Computed values

Within DFT-r2SCAN, Zr4Cu3 (space group R-3m) is found to have a largest atomic moment of 0.50 μB, a magnetisation of 0.19 T, a size of the spin polarisation at Fermi level of 7 % and a lead of parallel spins over the best other order of 4 meV per magnetic atom. Within r2SCAN+U, VFe3O6 (space group P-1) is found to have a largest atomic moment of 3.91 μB and a lead of parallel spins over the best other order of -195.2 meV per magnetic atom. Within DFT-r2SCAN, Fe2PbBaO6 (space group P4/mmm) is found to have a largest atomic moment of 3.23 μB, a magnetisation of 0.78 T, a size of the spin polarisation at Fermi level of 88 % and a lead of parallel spins over the best other order of 4 meV per magnetic atom. EuO(OH) (space group P21/m) was studied in r2SCAN+rVV10 (remark: the magnetic order is undecided), where its largest atomic moment equals 5.95 μB, its magnetisation equals 0.00 T and its lead of parallel spins over the best other order equals 0.0 meV per magnetic atom. VMgLiF7 (space group C2221) was studied in r2SCAN+U (remark: the magnetic order is undecided), where its largest atomic moment equals 0.78 μB, its magnetisation equals 0.00 T and its lead of parallel spins over the best other order equals 0.0 meV per magnetic atom. Within r2SCAN+U+rVV10, Cr2VO6H3 (space group P212121) is found to have a largest atomic moment of 2.47 μB, a magnetisation of 0.00 T and a lead of parallel spins over the best other order of -4 meV per magnetic atom. Within r2SCAN+U, Co3Sb2O6 (space group I-43m) is found to have a largest atomic moment of 2.48 μB, a magnetisation of 0.00 T and a lead of parallel spins over the best other order of -22 meV per magnetic atom. CaMn4Pd3O12 (space group Im-3) was studied in DFT-PBE, where its largest atomic moment equals 2.33 μB, its magnetisation equals 0.00 T and its lead of parallel spins over the best other order equals -68 meV per magnetic atom. Within DFT-r2SCAN, Pd2Fe2RbAs2 (space group C2/m) is found to have a largest atomic moment of 3.08 μB, a magnetisation of 0.00 T, a size of the spin polarisation at Fermi level of 0.0 % and a lead of parallel spins over the best other order of -9 meV per magnetic atom. Within DFT-PBE, NiCl2 (space group I212121) is found to have a largest atomic moment of 1.37 μB, a magnetisation of 0.00 T and a lead of parallel spins over the best other order of -4 meV per magnetic atom. In the lab, NiCl2 (R-3m) shows an ordered moment of 2.11 μB (for Ni). Within DFT-r2SCAN, RbCoCl3 (rubidium cobalt trichloride) (space group Pm-3m) is found to have a largest atomic moment of 2.61 μB, a magnetisation of 0.00 T and a lead of parallel spins over the best other order of -39 meV per magnetic atom. In the lab, RbCoCl3 (P63/mmc) shows an ordered moment of 3.19 μB (for Co, 1.5 K, neutron powder diffraction). CoNa5O2S (space group P4/mmm) was studied in DFT-r2SCAN, where its largest atomic moment equals 1.70 μB, its magnetisation equals 0.00 T and its lead of parallel spins over the best other order equals -9 meV per magnetic atom.